Simulation summary

CdMg3S2Se2 (P3m1), P = 8 GPa; HSE06@PBE; calculated bandgap: 2.85 eV
Cu2CrGeO5 (P4/nmm); PBE+U; net magnetic moment μ: 0.22 μB/atom
Ga3AlO6 (Cm), ε_[010] = +0.8%, uniaxial; PET-MAD-S 1.6+D3(BJ) (machine-learned potential); E(ε) − E(0): 0.589 meV/atom; uniaxial stress σ (positive in tension): 2.326 GPa
SnMoS3Se (P3m1); PBE+D3(BJ); volumetric mass density: 5.372 g/cc; avg. NN distance rNN: 2.528 angstrom; a: 3.372 angstrom; mean distance between the tin site and the 6 closest atoms: 2.630 angstrom
1T-HfSe2 (P-3m1); GW (G0W0@LDA); calculated smallest valence-to-conduction band gap at the same k-point: 1.913 eV [lab value: smallest direct gap 2.02 eV (1T, reflectivity)]
MnSiO4 (Cmmm), +0.5% isotropic strain within the (001) plane; SevenNet-0 (machine-learned potential); E(ε) − E(0): 0.542 meV/atom; average of the two in-plane principal stresses (tension taken as positive): 1.937 GPa
ZrTiCo2Bi2 (P-4m2), on the lattice of ZrTiCo2Sb2; PBEsol (remark: without LO-TO splitting); maximum zone-center phonon frequency (no LO-TO splitting): 276 cm⁻¹
CuSbF4 (Cmmm); PBEsol (remark: doubtful); d_min(Cu–first shell): 2.146 angstrom